kagome Bi5CsTi3; r2SCAN+D3; C33: 27.2 GPa; C44: 12.6 GPa; C66: 25.6 GPa
LaOs4Sb12 (Im-3); BEEF-vdW; unit-cell parameter a: 9.479 Å; vs measured: a = 9.303 Å (X-ray diffraction)
B2 TiNi (Pm-3m); MS2; unit-cell parameter a: 2.987 Å; vs measured: a = 3.02 Å (CsCl type)
CaMn2O4 (Pbcm); r2SCAN+U (remark: in its own antiferromagnetic order); total magnetic moment per atom: 0.00 μB/atom
α-BiB3O6 (C2); PBE+D3; optical dielectric constant: 3.52; vs measured: electronic permittivity = 2.9 (monoclinic, single crystal, along b, 300 K, polarized IR reflectivity)
K2Mg(CO3)2 (R-3m); BLYP; K_0: 46 GPa; vs measured: bulk modulus = 57 GPa (single crystal, synchrotron single-crystal XRD in a diamond-anvil cell)
hcp hafnium; HSE06+D3; unit-cell parameter a: 3.169 Å; lattice constant c: 4.997 Å; vs measured: a = 3.195, c = 5.051 Å (α, hP2, 298 K)
L12 Rh3Sc; r2SCAN0; unit-cell parameter a: 3.867 Å; vs measured: a = 3.903 Å (polycrystal)
LiI (lithium iodide) (Fm-3m); DFT-LDA; unit-cell parameter a: 5.807 Å; vs measured: a = 6 Å (rock salt, X-ray diffraction)
GdH2NO5 (P21); PBE0; calculated VBM–CBM gap: 6.58 eV
Ba4Ga5LiSe12 (P-421c); rev-vdW-DF2; average volume per atom: 27.8 Å3/atom; vs measured: volume = 27.35 Å³/atom (93 K, diffraction)
F6GdK3 (P21/c); optB88-vdW; formation energy from the elements: -3.50 eV per atom
BiO9SmW2 (Pnma); BLYP; formation energy from the elements: -2.46 eV per atom
6H-B Ba3NiO9Sb2; DFT (PBEsol) (remark: in its own antiferromagnetic order); total magnetic moment per atom: 0.00 μB/atom
corundum-type Mg4O9Ta2; r2SCAN, corrected for spin-orbit coupling; formation energy from the elements: -3.10 eV per atom
ThO2 (thorium dioxide) (Fm-3m), at the r2SCAN geometry; G0W0 from r2SCAN, plus r2SCAN's shift by spin-orbit coupling; calculated min. direct gap: 7.12 eV; vs measured: band gap = 5.75 eV
B2 CuZn; PBE+D3; unit-cell parameter a: 2.910 Å; vs measured: a = 2.959 Å (quoted from ICSD)
Magnéli phase O9V5 (P-1); HSE06+D3; unit-cell parameter a: 5.456 Å; b-axis length: 6.877 Å; lattice constant c: 8.345 Å; lattice angle α: 70.76 deg; β: 74.68 deg; unit cell angle ∠(a, b): 72.18 deg; vs measured: a = 5.47 Å (four-circle X-ray diffraction, on the paper's own axes)
tetragonal gadolinium dicarbide; r2SCAN0; unit-cell parameter a: 3.731 Å; lattice constant c: 6.254 Å; vs measured: a = 3.718, c = 6.275 Å (diffraction)
orthorhombic C3Fe7 (Pnma); r2SCAN+rVV10; orientation-averaged shear modulus G: 94.8 GPa; isotropic modulus of elasticity E: 253 GPa; isotropic Poisson's ratio: 0.335; C11: 376 GPa; C12: 181 GPa; C13: 183 GPa
CuLa3O2S3 (Pnma); HSE06+D3; average volume per atom: 18.4 Å3/atom; vs measured: volume = 19.20 Å³/atom (diffraction)
AsI3 (arsenic triiodide) (R-3), geometry: r2SCAN-rVV10; r2SCAN0; calculated VBM–CBM gap: 3.60 eV; vs measured: band gap = 2.08 eV (293 K, indirect, optical absorption)
CInZr2 MAX phase; B3LYP; unit-cell parameter a: 3.391 Å; lattice constant c: 15.100 Å; vs measured: a = 3.34, c = 14.91 Å (MAX phase)
CaGeO3 perovskite (Pnma); r2SCAN+D3; C33: 355 GPa; C44: 136 GPa; C66: 152 GPa